1. tetragonal Sr₂AuH₂I (space group P4mm, no. 99): r2SCAN shear modulus 15.9 GPa, Young's modulus 40.7 GPa
2. monoclinic sodium orthoantimonate (space group P2/c, no. 13): r2SCAN shear modulus 51 GPa, Young's modulus 127 GPa
3. BeICl (space group Cmmm): r²SCAN+rVV10 shear modulus 7.4 GPa, Young's modulus 18.8 GPa
4. RbHClF (space group Cm): r2SCAN shear modulus 4.5 GPa, Young's modulus 12.1 GPa
5. hexagonal zinc molybdenum nitride (ZnMoN₂) (space group P6₃mc, no. 186): r2SCAN shear modulus 112 GPa, Young's modulus 293 GPa
6. monoclinic ordered Hf₀.₅Ti₀.₅O₂ (space group P2/c, no. 13): r2SCAN shear modulus 86.1 GPa, Young's modulus 226 GPa
7. antiperovskite Ba₃SnO (space group Pm3̄m, no. 221): r2SCAN shear modulus 28 GPa, Young's modulus 68 GPa
8. orthorhombic calcium peroxide (space group Cmce, no. 64): r2SCAN shear modulus 47 GPa, Young's modulus 122 GPa
9. triclinic GeF₃ (space group P1̄, no. 2): r2SCAN shear modulus 18 GPa, Young's modulus 42 GPa
10. monoclinic lanthanum cadmium tin oxide (La₂CdSnO₆) (space group P2₁/c, no. 14): r2SCAN shear modulus 54 GPa, Young's modulus 146 GPa
11. hexagonal Li₂TmZn₄ intermetallic (space group P6₃/mmc, no. 194): r2SCAN shear modulus 25 GPa, Young's modulus 63 GPa
12. orthorhombic MgSiN2 (space group Pna21): r²SCAN+rVV10 shear modulus 113 GPa, Young's modulus 283 GPa [measured: shear modulus 113 GPa (powder), Young's modulus 281 GPa (ceramic)]